crystal & symmetry & system & theory & remark & highest optical phonon frequency at Γ [cm⁻¹] & experimental value \\
\hline
Hf$_5$C$_2$Ge$_2$Sn & R3m & - & PET-MAD-S 1.6 (machine-learned potential) & without LO-TO splitting & 697 & - \\
Pd$_4$S (tetrapalladium sulfide) & P$\bar{4}$2$_1$c & - & SevenNet-l3i5 (machine-learned potential) & without LO-TO splitting & 258 & - \\
Zr2TiAu & P4/mmm & - & EAM (force field) & without LO-TO splitting & 231 & - \\
galena (PbS) & Fm-3m & +1% uniaxial strain along [110], other dimensions held & DFT-r2SCAN & without LO-TO splitting & 38 & unstrained PbS (Fm-3m): highest zone-centre phonon 65.04 cm⁻¹ (300 K, zone-centre TO phonon) \\
wurtzite BeO & P63mc & -1% biaxial strain in the (10-10) plane & DFT-r2SCAN & without LO-TO splitting & 900 & unstrained BeO (bromellite, P63mc): highest zone-centre phonon 1097 cm⁻¹ (Raman) \\
D03 AlCu$_3$ & - & +1% uniaxial strain along [001] & DFT (LDA) & without LO-TO splitting & 301 & - \\
rubidium gold chloride (Rb$_2$AuCl) & Cmcm & +1.2% uniaxial strain along [010] & DFT-HSE06 & without LO-TO splitting & 137 & - \\
Y-Ni-Au-Zn compound YNiAuZn & R3m & +2.25% biaxial strain in the (0001) plane & DFT-r2SCAN & without LO-TO splitting & 192 & - \\
ordered Mg$_{0.5}$Cd$_{0.5}$S$_{0.5}$Te$_{0.5}$ & P3m1 & +1% uniaxial strain along [0001] & PBEsol+D3(BJ) & without LO-TO splitting & 359 & - \\
ordered In$_{0.8}$Al$_{0.2}$As$_{0.4}$P$_{0.6}$ & Imm2 & - & PET-OMAD-S (machine-learned potential) & without LO-TO splitting & 382 & - \\
TiAl7 & Fm-3m & - & PET-OMat-S (machine-learned potential) & without LO-TO splitting & 324 & - \\
B19 PtV & - & -0.8% uniaxial strain along [010] & MACE-MPA-0 (machine-learned potential) & without LO-TO splitting & 219 & - \\